- Cd₆Zn₂SSe₇ (No. 156), +3% biaxial strain parallel to (0001): Stillinger-Weber (force field) strain energy 17.39 meV per atom, mean in-plane stress σ∥ (positive = tensile) 3.458 GPa
- Ba₃Ti₂S₆ (No. 139), +1% biaxial strain parallel to (001): MACE-MPA-0 (machine-learned potential) volume per atom 26.4 Å3/atom
- Hf6SeS5 (P-62m): RPA@r2SCAN ΔHf -1.49 eV per atom
- ordered Zr₀.₅Hf₀.₅N (No. 59): r²SCAN bulk modulus B0 274 GPa
- CaSbAsO₆ (No. 149): PET-OMAD-S+D3(BJ) (machine-learned potential) (remark: without LO-TO splitting) ω_max(Γ) 687 cm⁻¹
- SrP (No. 187): LAK calculated bandgap 1.10 eV
- BaCa₂O₃ (No. 71): LDA volume per atom 16.0 Å3/atom
- Sm2ZnAl (P4/mmm): LDA net spin moment 2.98 μB/atom
- Ta₃NbMo₂C₆ (No. 156): r²SCAN theoretical density 11.44 g/cm3, mean distance to the closest neighbouring atom 2.209 Å, lattice constant a 3.140 Å, lattice parameter c 15.30 Å, mean bond length between the Mo site and its 6 nearest neighbours 2.210 Å
- KTO (KTaO₃) (No. 221), relaxed from Pm-3m: PBEsol mean clamped-ion dielectric constant 5.452, directionally averaged long-wavelength refractive index 2.335, double refraction (ne − no) 0.000 [observed: electronic permittivity = 4.3 (single crystal, infrared reflectivity), refractive index = 2.229 (single crystal, at 633 nm)]
- VNbC (R3m): PBEsol ρ0λ within the basal plane 10.42 10⁻¹⁶ Ω m², product of resistivity and electron mean free path along the c direction 9.209 10⁻¹⁶ Ω m²
- CdHgSSe (Pmm2): PET-MAD-S 1.6 (machine-learned potential) volume per atom 27.5 Å3/atom
- Ga₃BN₄ (No. 215): LDA volume per atom 9.6 Å3/atom
- ZrHgSe₂ (No. 160): PBEsol (remark: doubtful: the gap is so narrow that the bands may be crossed or inverted) calculated bandgap 0.04 eV
- LiCuHfBr₆ (No. 146), applied [1-100]–[0001] shear of +1.5%: r2SCAN+D3(BJ) mean distance to the closest neighbouring atom 2.477 Å, shortest bond length from Hf to its first coordination sphere 2.544 Å, maximum first-shell Hf–neighbour separation r_max 2.704 Å
- KH₄WNS₄ (No. 82): LDA (remark: doubtful) harmonic mean of the directional hole effective masses 2.274 m_e